{"formula": "ordered TiGa0.75Al0.25", "sg": "Pmmm", "xc": "PBEsol", "a-axis lattice constant [Å]": 2.782, "b lattice parameter [Å]": 5.551, "lattice parameter c [Å]": 7.899}
{"formula": "titanium monosilicide", "sg": "Cmmm", "xc": "SCAN", "DOS within ~0.4 eV of EF [states/eV per atom]": 0.540}
{"formula": "C", "sg": "Fd-3m", "experiment": "band gap 5.47 eV (diamond II)", "xc": "HSE06@PBE", "computed bandgap energy [eV]": 5.23}
{"formula": "rock-salt silver monochloride", "case": "(001) surface, t_film = 16.3 Å", "experiment": "AgCl (Fm-3m): electron affinity 3 eV", "xc": "TPSS", "EA [eV]": 4.31}
{"formula": "Pt4S4TeSe3", "case": "Ga substituting for Pt (next to 3 S and 3 Se) in a sheet, 8.33% Ga", "xc": "HSE03", "remark": "doubtful: the cells may be in different spin or electronic states, so their differences needn't come from the stated change", "computed widest band gap in the vicinity of the Fermi level [eV]": 1.506, "computed gap between the highest occupied and lowest unoccupied levels [eV]": 0.075, "net spin magnetic moment per cell [μB]": 1}
{"formula": "ordered HfS0.5SeTe0.5", "sg": "P3m1", "case": "arsenic-for-tellurium substitution (AsTe), 1-in-4 replacement", "xc": "LDA", "DOS within ~0.4 eV of EF [states/eV per atom]": 0.558}
{"formula": "NaAgCl2", "sg": "P4/mmm", "xc": "r2SCAN", "harmonic mean of the directional hole effective masses [m0]": 0.685}
{"formula": "SiGe", "sg": "I-4m2", "case": "(100) surface, 5.9 Å film, hydrogen-capped", "xc": "r2SCAN", "ionization potential (IP) [eV]": 4.85}
{"formula": "PtSeTe", "sg": "P3m1", "case": "atomically thin sheet, layer count 2", "xc": "r²SCAN+D3(BJ)-ATM", "remark": "doubtful", "DOS within ~0.2 eV of EF [states/eV per atom]": 0.204}
{"formula": "Zn2SSe", "sg": "P63mc", "case": "(10-10) surface, 10.1 Å film", "xc": "PBE0@PBE", "computed bandgap energy [eV]": 3.46}
{"formula": "hexagonal chromium disilicide", "case": "(0001) surface, t_film = 8.4 Å", "experiment": "CrSi2 (C40, P6222): work function 3.9 eV", "xc": "r2SCAN", "vacuum work function [eV]": 4.16}
{"formula": "zirconium sulfocarbide MAX phase", "case": "chlorine-for-carbon substitution (ClC), 1-in-8 replacement", "xc": "PBEsol", "a-axis lattice constant [Å]": 3.427, "lattice parameter c [Å]": 12.10, "average distance from the dopant site to its 6 nearest neighbors [Å]": 2.505, "volume change per atom [%]": 2.242}
{"formula": "ordered HfS0.75Se1.25", "sg": "Cm", "case": "atomically thin sheet, thickness 1 layer", "xc": "PBE+D3(BJ)", "average nearest-neighbor distance [Å]": 2.588, "vertical height h between the lowest and highest atoms [Å]": 3.318, "a-axis lattice constant [Å]": 3.695, "b lattice parameter [Å]": 12.73}
{"formula": "HfZrN2", "sg": "P-6m2", "case": "neutral Zr-on-Hf antisite, 36-atom cell", "xc": "PBEsol", "DOS within ~0.4 eV of EF [states/eV per atom]": 0.249}
{"formula": "Cs3KAg2SbBi", "sg": "Pm", "xc": "PBE", "ΔHf [eV/atom]": -0.37}
{"formula": "FeTeSe", "sg": "Pmn21", "xc": "PBEsol", "ΔHf [eV/atom]": -0.34}
{"formula": "ordered CuAl0.5Ga0.5S2", "sg": "P-3m1", "case": "neutral gallium vacancy defect (VGa), 32 atoms per supercell, pure elements as reference", "xc": "PBE+D3(BJ)", "remark": "doubtful: it includes the strain energy of another functional's geometry", "defect formation energy [eV]": 4.07}
{"formula": "gamma′-trinickel aluminide", "case": "(111) surface, t_film = 6.1 Å", "xc": "PBEsol", "vacuum work function [eV]": 4.93}
{"formula": "TaTe4", "sg": "P4/mcc", "experiment": "TaTe4 (P4cc): volume 28.89 Å³/atom (diffraction)", "xc": "r2SCAN", "volume per atom [Å3/atom]": 30.3}
{"formula": "TaW2", "sg": "P-3m1", "case": "(10-10) surface, 7.9 Å film", "xc": "PBE", "vacuum work function [eV]": 4.26}
{"formula": "wurtzite aluminum monophosphide", "sg": "P63mc", "case": "(10-10) surface, t_film = 6.7 Å", "experiment": "bulk AlP (zincblende, F-43m): smallest direct gap 3.62 eV (298 K)", "xc": "HSE06", "computed Eg^dir [eV]": 3.008}
{"formula": "Au5CuSn6", "sg": "R-3", "xc": "r2SCAN", "ΔHf [eV/atom]": -0.11}
{"formula": "InGa3As4", "sg": "Cm", "case": "(010) surface, 4.1 Å film", "xc": "revTPSS", "remark": "doubtful: it includes the strain energy of another functional's geometry", "surface energy γ [J m⁻²]": 0.40}
{"formula": "nickel disilicide", "sg": "Fm-3m", "case": "bismuth-for-silicon substitution (BiSi), 25% Bi doping", "xc": "PBEsol", "DOS within ~0.4 eV of EF [states/eV per atom]": 0.434}